ordered Sn0.5Si0.5O2 [I4_1md]; PBEsol; total (electronic + ionic) dielectric constant 47
HfZr2TiO8 [C222]; PBE; total (electronic + ionic) dielectric constant 25
Sr2H2BrCl [P4mm]; PBE; total (electronic + ionic) dielectric constant 10
ordered Hf0.5Zr0.5O2 [P2_1]; PBEsol; total (electronic + ionic) dielectric constant 19; vs experimental value: Hf0.5Zr0.5O2 (orthorhombic Pca2_1 (ferroelectric), Pca21): static permittivity 32 (film, 10 nm, 300 K, capacitance-electric field measurement)
Al5P2As3 [I-4m2]; PBEsol; total (electronic + ionic) dielectric constant 11
Sc3YAl2N6 [C2]; PBE; total (electronic + ionic) dielectric constant 45
In2SeS [Pmn21]; PBEsol; total (electronic + ionic) dielectric constant 21
chalcopyrite copper gallium disulfide [I-42d]; r2SCAN (remark: doubtful); total (electronic + ionic) dielectric constant 10; vs experimental value: static permittivity 7.6
Au6AsPS6 [R3]; PBEsol; total (electronic + ionic) dielectric constant 12
SiGe5C6 [P31m]; PBEsol; total (electronic + ionic) dielectric constant 11
Al4P3As [Amm2]; PBEsol; total (electronic + ionic) dielectric constant 11
cubic perovskite barium lithium hydride; PBEsol; total (electronic + ionic) dielectric constant 14